First-principles data

When rock-salt cesium chloride (001) (Fm-3m, no. 225) (thickness t = 3.5 Å) is calculated with r2SCAN+D3(BJ), the electron affinity is 0.71 eV. We ran PET-OMat-S (machine-learned potential) on P8 Th3 Y1 (Pm, no. 6) (remark: doubtful: the cell and its end members may not have kept one structure) and found that its energy of mixing from ThP2 and YP2 in the Pnma structure is 14.17 meV/atom. When the (11-20) surface of Cd2Zn3Se2Te3 (R3m) (4.4 Å film) is calculated with PBE, the calculated smallest direct gap is 2.112 eV. We ran r²SCAN on Hf3 N6 O1 Zr4 (P-1, no. 2) (short dopant–dopant distance) and found that its density of states within about 0.4 eV of the Fermi level is 0.322 states/eV per atom and its interaction energy of the pair (negative for attraction) is 0.191 eV. We ran PBE on Au1 Ga1 Ge1 Se4 (I-4, no. 82) and found that its lattice constant a is 5.775 Å and its lattice constant c is 10.87 Å. In experiments on InSe (P-6m2), the optical gap is 2.84 eV (film, 1 layer, 300 K, photoluminescence). When a sheet of epsilon-indium monoselenide (P-6m2, no. 187) (3 ML) is calculated with HSE06@PBE, the calculated band gap is 1.37 eV. When C1 Ge2 Sn3 (11-20) (P3m1, no. 156) (thickness t = 6.1 Å) is calculated with PET-OMat-S (machine-learned potential), the surface energy is 0.29 J/m². We ran MACE-MPA-0 (machine-learned potential) on a neutral Fe vacancy in Fe1 Ni3 Pt4 (P-4m2, no. 115) (32-atom cell, chemical potentials of the pure elements) and found that its defect formation energy is 1.62 eV. When Al6 N5 P1 (P3m1, no. 156) is calculated with PBE, the density of states within about 0.4 eV of the Fermi level is 0.076 states/eV per atom. We ran PBEsol on a neutral Te vacancy in Cd4 S2 Se1 Te1 (R3m, no. 160) (supercell size: 32 atoms) and found that its mean outward shift of the defect site's first shell of neighbours is -0.346 Å and its largest shift of a host atom is 0.653 Å. When a (010) slab of PdSe2 (palladium diselenide) (Pa-3, no. 205) (thickness t = 6.3 Å) is calculated with PBE (remark: doubtful: it includes the strain energy of another functional's geometry), the surface energy is 0.08 J/m². We ran PBE on zircon-type scandium arsenate (110) (I41/amd, no. 141) (thickness t = 9.7 Å) and found that its calculated smallest direct gap is 3.174 eV.